Formula & Symmetry & Case & Theory & Remark & Result & measured \\
\hline
Na4TiO4 (sodium orthotitanate) & P-1, triclinic & neutral vacancy on the sodium sublattice (V_Na) (site 1 of 4), 36-atom simulation cell & r2SCAN+rVV10 & - & theoretical maximum gap around the Fermi energy 3.851 eV; theoretical ε(lowest unoccupied) − ε(highest occupied) 0.052 eV & - \\
Zn2SiO4 (zinc orthosilicate) & P-3m1, trigonal & substitutional nitrogen on the oxygen site (N_O) (4-fold site), x_N = 12.5% & HSE12 & - & theoretical maximum gap around the Fermi energy 3.467 eV; theoretical ε(lowest unoccupied) − ε(highest occupied) 0.000 eV; net μ_spin per cell 1 μB; maximum site-projected spin moment 0.495 μB & undoped Zn2SiO4 (willemite, R-3): band gap 5.4 eV \\
SnSi5Ge6 & P2, monoclinic & neutral tin-on-germanium antisite defect (Sn_Ge) (next to 4 Si), 24-atom simulation cell & evGW0@r2SCAN & - & theoretical maximum gap around the Fermi energy 0.637 eV; theoretical ε(lowest unoccupied) − ε(highest occupied) 0.637 eV & - \\
Cs2Cu2ZrTe4 & C222 & Hf substituting for Zr, 1 in 4 & HSE06 hybrid DFT & - & theoretical maximum gap around the Fermi energy 2.027 eV; theoretical ε(lowest unoccupied) − ε(highest occupied) 2.027 eV & - \\
ScZrTaO6 & P4_2nm, tetragonal & - & CAM-B3LYP & - & theoretical maximum gap around the Fermi energy 8.117 eV; theoretical ε(lowest unoccupied) − ε(highest occupied) 8.117 eV & - \\
Ba3Y4O9 & R3 & Au substituting for Y (site 4 of 4), 6.25% Au & RS-DDH & doubtful & theoretical maximum gap around the Fermi energy 3.172 eV & undoped Ba3Y4O9 (R3): band gap 5.59 eV (powder, diffuse reflectance) \\
CaAgF3 & R3c & neutral Ca vacancy, 30-atom cell & r2SCAN+rVV10 & - & theoretical maximum gap around the Fermi energy 2.388 eV; theoretical ε(lowest unoccupied) − ε(highest occupied) 0.166 eV & - \\
SrHgAs2O7 & P-1 & Ag substituting for Hg, 1 in 4 & HSE06 hybrid DFT & doubtful & theoretical maximum gap around the Fermi energy 2.168 eV & - \\
In3GaN4 & P-4m2, tetragonal & neutral vacancy on the indium sublattice (V_In) (site 1 of 2), 32-atom simulation cell & r2SCAN meta-GGA & - & theoretical maximum gap around the Fermi energy 0.218 eV; theoretical ε(lowest unoccupied) − ε(highest occupied) 0.218 eV & - \\
Cs2PoCl2Br4 & I4/mmm, tetragonal & - & r2SCAN+rVV10 & - & theoretical maximum gap around the Fermi energy 2.858 eV; theoretical ε(lowest unoccupied) − ε(highest occupied) 2.858 eV & - \\
Cd3Hg2ZnSbSe5 & P1, triclinic & close dopant pair & HSE06 hybrid DFT & - & theoretical maximum gap around the Fermi energy 0.885 eV; theoretical ε(lowest unoccupied) − ε(highest occupied) 0.885 eV & - \\
RbScF2Cl2 & P4/mmm, tetragonal & neutral vacancy on the chlorine sublattice (V_Cl), 24-atom simulation cell & HSE06 hybrid DFT & - & theoretical maximum gap around the Fermi energy 4.625 eV; theoretical ε(lowest unoccupied) − ε(highest occupied) 1.319 eV; net μ_spin per cell 1 μB; maximum site-projected spin moment 0.362 μB & - \\
NaTlO2 & P6_3/mmc, hexagonal & - & vdW-DF3-opt2 & - & theoretical maximum gap around the Fermi energy 0.565 eV; theoretical ε(lowest unoccupied) − ε(highest occupied) 0.565 eV & - \\
ZnSbI & Cmcm, orthorhombic & neutral zinc interstitial (Zn_i), 30-atom simulation cell & HSE06+D3(BJ) & - & theoretical maximum gap around the Fermi energy 1.148 eV; theoretical ε(lowest unoccupied) − ε(highest occupied) 1.148 eV & - \\
LiAg2SbS4 & I-4, tetragonal & neutral vacancy on the sulfur sublattice (V_S), 32-atom simulation cell & B1WC & - & theoretical maximum gap around the Fermi energy 1.748 eV; theoretical ε(lowest unoccupied) − ε(highest occupied) 1.748 eV & - \\
Cd6STe5 & C222, orthorhombic & neutral sulfur-on-tellurium antisite defect (S_Te) (site 1 of 3), 24-atom simulation cell & HSE06 hybrid DFT & - & theoretical maximum gap around the Fermi energy 1.317 eV; theoretical ε(lowest unoccupied) − ε(highest occupied) 1.317 eV & - \\